First-principles data

YPb₃ (Pm-3m, cubic); r2SCAN; Fermi-level DOS including spin-orbit effects 0.77 per eV per atom
Zr₅Al₂Te₂ (Cmce, orthorhombic); r2SCAN; number of electrons in occupied 5p states per Te atom 4.3; tellurium 5p band centre (filled states only, Fermi level at zero) -4.62 eV
TiMnCoGe (F-43m, cubic); r2SCAN shifted to the HSE06 gap; linear absorption coefficient (direct transitions, 589 nm) 14 per μm; theoretical maximum power conversion efficiency of a 0.5 μm thick solar cell from direct absorption 24.0 %
La₄AgCu₆S₁₀ (P-1, triclinic); r2SCAN; copper 3d band centre (filled states only, Fermi level at zero) -2.09 eV; number of electrons in occupied 3p states per S atom 4.8; sulfur 3p band centre (filled states only, Fermi level at zero) -3.28 eV
YAu₂Ga₂ (I4/mmm, tetragonal); r2SCAN; interband part of Im ε(ω) at a photon energy of 0.5 eV 59; interband part of Im ε(ω) at a photon energy of 0.75 eV 30; interband part of Im ε(ω) at a photon energy of 1 eV 18; interband part of Im ε(ω) at a photon energy of 1.25 eV 16; interband part of Im ε(ω) at a photon energy of 1.5 eV 14; interband part of Im ε(ω) at a photon energy of 2 eV 15
LaYAg₂Sn₂ (P3m1, trigonal); r2SCAN; number of electrons in occupied 5d states per La atom 2.2; lanthanum 5d band centre (filled states only, Fermi level at zero) -2.38 eV; number of electrons in occupied 4f states per La atom 0.1; lanthanum 4f band centre (filled states only, Fermi level at zero) -1.85 eV; number of electrons in occupied 4d states per Y atom 2.0; yttrium 4d band centre (filled states only, Fermi level at zero) -2.54 eV
BaZnGa₂ (R-3m, rhombohedral); r2SCAN; reflectance at a wavelength of 450 nm 48 %; reflectance at a wavelength of 550 nm 50 %; reflectance at a wavelength of 633 nm 48 %; reflectance at a wavelength of 650 nm 49 %
Zr₂NiAu₃Al₂ (P3m1, trigonal); r2SCAN; average interband ε₂ between 800 and 2500 nm 23
Rb₄Pa₃UO₁₂ (Im-3m, cubic); r2SCAN; number of electrons in occupied 6d states per U atom 1.6; barycentre of the filled part of the U 6d band referenced to the valence band edge E_v -4.31 eV; number of electrons in occupied 5f states per U atom 2.6; barycentre of the filled part of the U 5f band referenced to the valence band edge E_v -1.95 eV; number of electrons in occupied 2p states per O atom 4.7; barycentre of the filled part of the O 2p band referenced to the valence band edge E_v -3.40 eV
Gd₂TeI₂ (R-3m, rhombohedral); r2SCAN+rVV10; Fermi-level DOS including spin-orbit effects 0.33 per eV per atom
SrCoP (P2₁3, cubic); r2SCAN; ΔE_f -0.74 eV/atom
BaSc2Bi2O (P4/mmm); r2SCAN+rVV10; Ba 5d PDOS at E_F (states/eV/Ba atom) 0.068; Sc 3d PDOS at E_F (states/eV/Sc atom) 0.21; Bi 6s PDOS at E_F (states/eV/Bi atom) 0.003; Bi 6p PDOS at E_F (states/eV/Bi atom) 0.17; O 2p PDOS at E_F (states/eV/O atom) 0.024
K2ZrGe2O6 (C2/m); r2SCAN; modulus of the zirconium nuclear quadrupole coupling e²Qq/h 8.67 MHz; highest nuclear quadrupole resonance frequency of zirconium 2.42 MHz; electric field gradient (EFG) V_zz at germanium nuclei -3.55 ×10²¹ V/m²; germanium electric field gradient (EFG) asymmetry parameter 0.05; modulus of the germanium nuclear quadrupole coupling e²Qq/h 16.8 MHz; highest nuclear quadrupole resonance frequency of germanium 2.81 MHz
Ni2FeSe4 (C2/m); r2SCAN + SOC; magnetic anisotropy energy density 0.79 MJ/m³; MAE 0.21 meV per magnetic atom; spin-only saturation magnetization μ₀M_s 0.16 T
RhAs (P4/nmm, tetragonal); r2SCAN; volume per atom 15.3 Å3/atom; vs measured: RhAs (Pnma): volume = 15.09 Å³/atom (diffraction)
La₂Rh₃Au₄ (Fmmm, orthorhombic); r2SCAN; number of electrons in occupied 5d states per Au atom 9.6; gold 5d band centre (filled states only, Fermi level at zero) -4.63 eV